First-principles data

formula  space group  case  theory  remark  volume [Å³/atom]  experiment
PdAuAg6  #123  -0.8% (001) biaxial strain  LAK  -  18.8  -
AlSb (aluminum antimonide)  #63  -  PET-OMAD-S (machine-learned potential)  doubtful: it relaxed to a cell whose proportions differ from the given one's by over 8%  23.1  AlSb (F-43m): volume 28.86 Å³/atom (diffraction)
L10 NiFe  P4/mmm  -0.75% biaxial strain in the (001) plane  PET-OMat-S (machine-learned potential)  -  11.1  unstrained NiFe (P4/mmm): volume 11.49 Å³/atom (diffraction)
Cs2AgSbCl6 (cesium silver antimony chloride)  #123  -  DFT (PBE)  -  33.1  Cs2AgSbCl6 (Fm-3m): volume 30.32 Å³/atom (213 K, diffraction)
K2TaNbO6  #6  -  DFT (PBEsol)  -  12.7  -
RuCu2Al  #225  -  MACE-MPA-0 (machine-learned potential)  -  13.0  -
Ba2SnTiO6  #225  +2% [001] uniaxial strain  rigid-ion Morse (force field)  -  13.5  -
HgBe3S2Se2  #25  -  DFT-LDA  -  17.4  -
cubic STO  #221  -2.4% [110] uniaxial strain  rigid-ion Morse (force field)  -  11.9  unstrained SrTiO3 (Pm-3m): volume 11.91 Å³/atom (diffraction)
TaTi2C3  #164  -  DFT (PBEsol)  -  10.3  -
Zn2BiBr  #160  -  r2SCAN+D4+SOC  -  30.3  -
B2 NiGa  -  -  SevenNet-l3i5 (machine-learned potential)  -  12.4  volume 12.09 Å³/atom (diffraction)
Fe9CoPd2  #123  -0.75% (001) biaxial strain  EAM (force field)  -  12.0  -
Nb3Te4  P63/m  +0.5% biaxial strain in the (0001) plane  SevenNet-l3i5 (machine-learned potential)  -  26.6  unstrained Nb3Te4 (P63/m): volume 25.69 Å³/atom (diffraction)
Na3Cu5O4  #8  -  MACE-MPA-0 (machine-learned potential)  -  14.4  -
CO2 (carbon dioxide)  #180  -  MACE-MPA-0 (machine-learned potential)  -  8.6  CO2 (Pa-3): volume 14.82 Å³/atom (150 K, diffraction)
ordered Hf0.25Zr0.75O2  #25  -  DFT (PBE)  -  13.0  -
AlB2P3  #38  -  rVV10  -  19.1  -
ordered Hf0.6Zr0.4C  #12  -1.6% [001] uniaxial strain  PET-OMat-S (machine-learned potential)  -  12.6  -
Nb8As3P5  Cm  +1% biaxial strain in the (001) plane  PET-OMat-S (machine-learned potential)  -  17.0  -
MoAlN  P4/nmm  -  PET-MAD-S 1.6 (machine-learned potential)  -  12.4  -
Cu2GaAlO4  #164  +3% (0001) biaxial strain  MACE-MPA-0 (machine-learned potential)  -  11.4  -
ordered Ga0.25Al0.75  #12  +3% (001) biaxial strain  revPBE  -  17.5  -
InGa3AlAs5  #44  Imm2 ordering, 40% unlike pairs  DFT (PBEsol)  -  23.8  -
FePtPdNi  Pmmm  -  PET-OMat-S (machine-learned potential)  -  13.6  -
HgBa2Ca2Zn3O8  #123  -  PET-OMAD-S (machine-learned potential)  -  15.0  -
ordered In0.625Ga0.375Se  #156  -  MACE-MPA-0+D3(BJ) (machine-learned potential)  -  28.1  -
ScAlN2  P4/mmm  -0.8% biaxial strain in the (100) plane  PET-OMAD-S+D3(BJ) (machine-learned potential)  -  9.5  -
TaVCN  #156  -  DFT (PBEsol)  -  9.9  -
RuCoAl2  #225  -  MACE-MPA-0 (machine-learned potential)  -  12.6  -
ordered Al0.5Ga1.5O3  #146  +1% (0001) biaxial strain  PBE+D3  -  9.8  -
Hg4SSe2Te  #156  -  r2SCAN meta-GGA  -  30.1  -